Simulation summary

Compound; Symmetry; System; Method; Remark; Result; experimental value
ordered GeS1.25Se0.75; Cm, #8; -; SevenNet-l3i5 (machine-learned potential); -; bulk modulus 40 GPa; -
rock-salt SrTe; Fm-3m; -; r²SCAN; -; calculated band gap 2.18 eV; smallest direct gap 3.6 eV (optical spectroscopy)
L10 iron platinum; -; (110)-oriented surface, d_slab = 3.8 Å; WC; -; "density of states within about 0.2 eV of the Fermi level 0.959 states/eV per atom; spin polarisation near the Fermi level -54.37 %; largest spin moment on one atom 3.075 μB"; -
In2Sb2SeTe5; Cm; (010) surface, 6.4 Å film; PBE; -; ionization energy 5.03 eV; -
rhombohedral germanium telluride; -; (11-20)-oriented surface, d_slab = 12.5 Å; r²SCAN; -; electron affinity 4.04 eV; GeTe (R3m): electron affinity 4.2 eV (2e+20 carriers per cm³, from Al-Al2O3-GeTe junction, tunnelling)
Sc4SeTe5; -; sheet; PBE; -; electron affinity 4.83 eV; -
barium titanium niobium oxide (Ba2TiNbO6); Fm-3m, #225; -; PBEsol; -; volume 13.1 Å³/atom; -
ordered Mg0.2Hg0.2Zn0.6S; Cm, #8; neutral zinc monovacancy (site 2 of 3), 30-atom cell, chemical potentials of the pure elements; SCAN; doubtful: it includes the strain energy of another functional's geometry; defect formation energy 4.54 eV; -
indium aluminum gallium arsenide (In4AlGaAs6); Cm, #8; (010)-oriented surface, d_slab = 18.9 Å; HSEsol; -; calculated smallest direct gap 1.135 eV; -
ordered Ta0.5Nb0.5As0.5P0.5; Imm2, #44; -; PET-OMAD-S (machine-learned potential); -; lowest optical phonon at the zone centre (negative if imaginary) 147.0 cm⁻¹; -
zircon-type ScAsO4; I41/amd; -; r²SCAN; -; energy of formation -2.50 eV/atom; -
LaYO3 (lanthanum yttrium oxide); C2/m, #12; -; SevenNet-0 (machine-learned potential); -; energy of formation -3.47 eV/atom; -
ZrTiO4; C2/m; (110) surface, 10.9 Å film; PBEsol; -; electron affinity 4.04 eV; -
intermetallic InAuPdSn; P3m1, #156; (11-20)-oriented surface, d_slab = 6.3 Å; PBEsol; -; surface energy 0.95 J/m2; -
intermetallic Zn3Ag; Imm2, #44; -; PET-MAD-S 1.6 (machine-learned potential); doubtful: the cell and its end members may not have kept one structure; energy of mixing from Zn and Ag in the P63/mmc structure -50.10 meV/atom; -
Au2S3 (gold(III) sulfide); Fdd2, #43; -; MACE-MPA-0 (machine-learned potential); -; volume 22.3 Å³/atom; -
ordered AlTe0.25Se0.5S0.25; P3m1, #156; tin atom occupying an aluminum lattice site (site 4 of 4), +0.75% biaxial strain in the (0001) plane (indexed on the ordered cell), 6.25% Sn doping; PBE+D3(BJ); doubtful; "net spin moment of the cell 0.110 μB; largest spin moment on one atom 0.010 μB"; -
LaRu2Si2; I4/mmm; (100) surface, 6.3 Å film; PBEsol; -; "mean distance to the nearest neighbour 2.523 Å; distance between the film's outermost nuclei 4.231 Å; shortest distance between two atoms 2.328 Å"; -
GeCr2SiTe6; R3; sheet, 4 layers; PBE+D3(BJ); -; "mean distance to the nearest neighbour 2.554 Å; height between the outermost atoms 23.37 Å; mean spacing of the layers 6.644 Å"; -
InTe (indium monotelluride); P63/mmc, #194; ultrathin sheet, 3L; PBEsol+D3; -; electron affinity 4.03 eV; -
zinc-blende SiGe; F-43m; (110) surface, 9.9 Å film, hydrogen-capped; PBE; -; calculated band gap 1.11 eV; Si0.5Ge0.5 (alloy, amorphous): optical gap 1.43 eV (film, hydrogenated a-Si,Ge:H, about 50 at.% Ge, magnetron sputtered, Tauc plot)
ordered AlP0.25As0.5Sb0.25; P3m1, #156; (11-20)-oriented surface, d_slab = 6.1 Å; r²SCAN; -; "mean distance to the nearest neighbour 2.420 Å; distance between the film's outermost nuclei 4.927 Å; shortest distance between two atoms 2.297 Å"; -
4H-silicon carbide; -; (10-10)-oriented surface, d_slab = 5.3 Å, hydrogen termination; LDA; doubtful: it includes the strain energy of another functional's geometry; surface energy relative to the bulk and H2 molecules -0.147 J/m²; -
TaGe2; P6222; (0001) surface, 9.0 Å film; rVV10; -; work function 4.47 eV; -
Ga3As2Bi; I-4m2, #119; (100)-oriented surface, d_slab = 4.2 Å; LDA; doubtful: it includes the strain energy of another functional's geometry; surface energy 0.54 J/m2; -
intermetallic AgCu; P3m1, #156; (11-20)-oriented surface, d_slab = 8.2 Å; PBEsol; -; surface energy 1.24 J/m2; -
Bi2InSbS2Te4; Pm, #6; -; LDA; doubtful: the gap is so narrow that the bands may be inverted; hole mass (harmonic mean over directions) 0.189 m_e; -
HgS; -; (110) film, about 12 Å thick, with Te for the outermost S; WC; -; work function 4.20 eV; -
magnesium zinc oxide (MgZn2O3); P21, #4; neutral native oxygen interstitial, 24-atom cell, chemical potentials of the pure elements; SCAN; doubtful: it includes the strain energy of another functional's geometry; defect formation energy 1.55 eV; -
Li3PS4; I-42m; (100) surface, 13.9 Å film; r2SCAN+rVV10; -; calculated smallest direct gap 2.517 eV; -
GaS (gallium(II) sulfide); R-3m, #166; ultrathin sheet, 2L; HSE06@PBE; -; calculated band gap 2.84 eV; GaS (3-layer polytype, R-3m): band gap 2.55 eV (film, room-temperature photoluminescence)
K2RbBi; Fm-3m; -; r²SCAN; -; energy of formation -0.51 eV/atom; -